Q: What does PBEsol give for Ca3BN3 (space group P4/mmm) (+0.75% strain applied along the [100] axis)?
A: The strain energy is 0.346 meV atom⁻¹ and the tension-positive uniaxial stress is 1.160 GPa.

Task: estimate the PBE result for Pb2SeS (space group P4/mmm) (+0.8% uniaxial strain along [001]).
Answer: a-axis length 4.323 Å, c-axis lattice parameter 6.163 Å, theoretical density 7.575 g/cm^3, average nearest-neighbor distance 3.057 Å, shortest S–neighbor distance in the first coordination shell 3.057 Å and maximum first-shell S–neighbour separation r_max 3.081 Å

Task: estimate the PW91 result for Ti2Pt2SSe7 (space group P3m1) (applied [1-100]–[11-20] shear of +3.6%).
Answer: electronic DOS in a window of about ±0.4 eV centered on the Fermi energy 0.298 states/eV per atom

Q: What does PBE+D3 give for BeCd2ZnSe4 (space group Pm) (biaxially strained by +1.5% in the (100) plane)?
A: The orientationally averaged effective hole mass (harmonic average) is 0.273 m_e.

Task: estimate the vdW-DF-cx result for CaFeOS (space group Cmc2_1).
Answer: highest spin magnetic moment among all atomic sites 2.970 μB

Q: What does PBEsol give for wurtzite InN (space group P63mc) (-0.75% uniaxial strain along [1-100])?
A: The cell volume per atom is 15.4 Å3/atom.
Measurements on unstrained InN (P63mc) find a volume of 15.39 Å³/atom (diffraction).

Q: What does MACE-MPA-0 (machine-learned potential) give for SnSiO4 (space group P21) (+1.6% biaxial strain in the (100) plane)?
A: The cell volume per atom is 18.8 Å3/atom.

Task: estimate the MACE-MPA-0 (machine-learned potential) result for Fe4Co3Pt (space group P4/mmm).
Answer: cell volume per atom 12.3 Å3/atom